First-principles data

Sc3InAlN5 (space group R3m), +2% uniaxial strain along [1-100] | PET-OMat-S (machine-learned potential) | mean atomic volume: 11.3 A^3/atom
TiGe (space group F-43m) | PW91 | theoretical band-gap energy: 0.25 eV
Nb2 Pd3 Se8 (space group Pbam, orthorhombic) | HSE06@PBE | theoretical band-gap energy: 0.95 eV
Cd2 Se1 Te3 Zn2 (space group R3m, rhombohedral) | r²SCANh | theoretical smallest direct gap: 1.402 eV
O6 Pb2 Sn1 Ti1 (space group Pmm2, orthorhombic), biaxial ε_∥ = +1.6%, (001) plane | LDA | theoretical smallest direct gap: 1.549 eV
CdI2-type nickel dioxide | r2SCAN (remark: doubtful: it includes the strain energy of another functional's geometry) | energy difference ΔE with respect to the R-3m phase: -7.99 meV/atom
Au3Cu3Sn2 (space group Amm2), -3% uniaxial strain along [010] | PBEsol | DOS near E_F (about ±0.2 eV): 0.265 states/eV per atom | E_strain: 2.575 meV/atom | uniaxial stress (tension positive): -1.717 GPa
Fe1 Ni1 Pd1 Rh1 (space group Pmmm, orthorhombic) | LAK | magnetic moment per atom: 1.34 Bohr magnetons per atom
hcp silver | PBE | K_0: 91 GPa; vs observed: Ag (Fm-3m): bulk modulus 104 GPa (300 K)
ordered AlP0.5As0.5 (space group R3m, rhombohedral), +1.5% [11-20] uniaxial strain | GW (G₀W₀@PBE) | theoretical band-gap energy: 1.99 eV
Pb5 Si2 Sn1 (space group P3m1, trigonal), at 6 GPa | PBE | theoretical band-gap energy: 0.00 eV
Ga2 In2 S3 Se1 (space group Pm, monoclinic) | PET-MAD-S 1.6 (machine-learned potential) (remark: without LO-TO splitting) | highest Γ-point phonon frequency: 365 cm⁻¹
sodium hexachlorotitanate (Na2TiCl6) (space group Fm-3m, cubic) | PBEsol | theoretical band-gap energy: 1.92 eV
C2 In1 Mg1 P2 (space group Pmm2, orthorhombic) | PET-OMAD-S (machine-learned potential) | mean atomic volume: 16.9 A^3/atom
ZrMoS4 (space group P-6m2) | GFN1-xTB (tight binding) (remark: doubtful: it relaxed to a cell whose proportions differ from the given one's by over 8%) | Voigt–Reuss–Hill shear modulus: 20.14 GPa | polycrystalline Young's modulus (Hill): 53.66 GPa | C11: 128.1 GPa | C12: 54.72 GPa | C13: 17.03 GPa
3R-molybdenum disulfide (space group R3m, rhombohedral), at 4 GPa | PET-MAD-S 1.6+D3(BJ) (machine-learned potential) | lowest zone-center optical phonon frequency (negative if imaginary): 274.3 cm⁻¹
tetragonal SrNbO3 | PBE | mean atomic volume: 13.3 A^3/atom; vs observed: SrNbO3 (Pnma): volume 13.07 Å³/atom (diffraction)
TiNi4As2 (space group P42/mnm), +3% uniaxial strain along [110] | MACE-MPA-0 (machine-learned potential) | mean atomic volume: 13.3 A^3/atom
Ge1 Mg2 O6 Sn1 (space group R3, rhombohedral) | PBE | reciprocal of the direction-averaged inverse hole effective mass: 2.078 m_0
yttrium phosphide (YP) (space group Fm-3m, cubic) | PBE | K_0: 88 GPa
Nb1 O8 Ti2 W1 (space group Cm, monoclinic) | PET-OMat-S (machine-learned potential) (remark: doubtful: it relaxed to a cell whose proportions differ from the given one's by over 8%; without LO-TO splitting) | highest Γ-point phonon frequency: 701 cm⁻¹
Zr2S3Se, sheet | HSE06 | E_vac − E_CBM: 5.09 eV
3R-CaSi2 (space group R-3m), -1.2% biaxial strain in the (0001) plane | PBEsol (remark: without LO-TO splitting) | highest Γ-point phonon frequency: 430 cm⁻¹; vs observed: unstrained CaSi2 (layered Zintl phase, R-3m): highest zone-centre phonon 415 cm⁻¹ (powder, Raman spectroscopy)
Ni4 Ti3 (space group R-3, rhombohedral) | LDA (remark: doubtful: it includes the strain energy of another functional's geometry) | heat of formation: -0.41 eV/atom